Computed values

1. SI2O6 (C2/c), (001) surface, ending in O over 2 O, from the bulk band edges: HSE06 ionization potential 8.0 eV
2. SrGaAlTe4 (P4/nbm), (210) surface, ending in Te over Te, Te, SrGaAl and Te, from the bulk band edges: HSE06 ionization potential 5.8 eV
3. α-GaF3 (01-12) surface, a half layer of F termination above F and Ga, from the bulk band edges: r2SCAN ionization potential 12.1 eV
4. diamond cubic Si (1 0 0) surface (Fd-3m), Si termination above Si, from the bulk band edges: HSE06 ionization potential 5.4 eV [measured: ionisation energy 5.11 eV (single crystal, (100) face, photoelectric yield threshold)]
5. SrCaO2 (I41/amd), (101) surface, ending in SrO over CaO, from the bulk band edges: r2SCAN ionization potential 3.6 eV
6. Ir4Ge5 (0 0 1) surface (P-4c2), a half layer of IrGe2 termination above Ir, from the bulk band edges: HSE06 ionization potential 4.7 eV
7. Sr3As4 (Fdd2), (100) surface, ending in 2 As over 3 Sr, from the bulk band edges: HSE06 ionization potential 4.1 eV
8. SbAs3Se6 (1 0 -2) surface (P2_1/m), Se termination above Sb, from the bulk band edges: r2SCAN+rVV10 ionization potential 5.1 eV
9. Ba2P2O7 (0 1 1) surface (Pnma), a half layer of Ba termination above O, from the bulk band edges: r2SCAN ionization potential 5.2 eV
10. ZnPtF6 (11-26) surface (R-3), 2 F (out of 3 F) termination above F (out of 3 F) and ZnPt, from the bulk band edges: HSE06 ionization potential 10.6 eV
11. Sc2Te5O13 (0 0 1) surface (P-1), Te (out of TeO) termination above O (out of TeO) and O, from the bulk band edges: HSE06 ionization potential 5.9 eV
12. AgFe(SO4)2 (0 0 1) surface (C2/m), a half layer of Ag termination above O, from the bulk band edges: HSE06 ionization potential 6.8 eV
13. Ba2Pt3O8 (1 1 0) surface (C2/m), O termination above O and Ba, from the bulk band edges: HSE06 ionization potential 4.2 eV
14. La4CuO7 (2 0 -1) surface (C2/m), O termination above La, from the bulk band edges: r2SCAN ionization potential 4.1 eV
15. Sr2PO3N (Pnma), (101) surface, ending in 2 O over Sr, from the bulk band edges: HSE06 ionization potential 5.1 eV
16. Mg2CdSeS2 (1 0 0) surface (Cmc2_1), CdSe termination above MgS, from the bulk band edges: r2SCAN+rVV10 ionization potential 6.8 eV
17. Mg(H2SO4)2(HSO4)2 (0 0 1) surface (P2_1/c), O termination above HO (out of HO2), H (out of HO2), O, O, a half layer of S, HO, 2 O (out of HO2), O (out of HO2) and Mg, from the bulk band edges: r2SCAN+rVV10 ionization potential 8.6 eV
18. Zn2SnGeP4 (I-4), (001) surface, ending in half a plane of P over ZnSn, from the bulk band edges: r2SCAN ionization potential 5.4 eV
19. Zr2SeS3 (1 0 0) surface (C2/m), Se termination above 3 S, from the bulk band edges: r2SCAN+rVV10 ionization potential 6.4 eV [measured: ZrS1.5Se0.5 (alloy, P-3m1): ionisation energy 6.74 eV ((001) face, photoemission threshold)]
20. La3AgSiS7 (10-11) surface (P6_3), S (out of LaS) termination above a half layer of S, La and SiS, from the bulk band edges: r2SCAN ionization potential 6.5 eV
21. K2NiF4-type Rb2CdCl4 (1 0 1) surface, a half layer of Cl termination above Rb, from the bulk band edges: r2SCAN+rVV10 ionization potential 6.6 eV
22. Cs2NaInF6 (1 1 0) surface (Fm-3m), 2 F termination above Cs2NaInF2, from the bulk band edges: HSE06 ionization potential 9.8 eV
23. TiGeTe6 (1 0 0) surface (C2/m), 2 Te termination above 2 Te and Te, from the bulk band edges: HSE06 ionization potential 5.0 eV
24. vacancy-ordered double perovskite Cs2PtCl6 (1 1 1) surface, Cs termination above 3 Cl, from the bulk band edges: HSE06 ionization potential 7.5 eV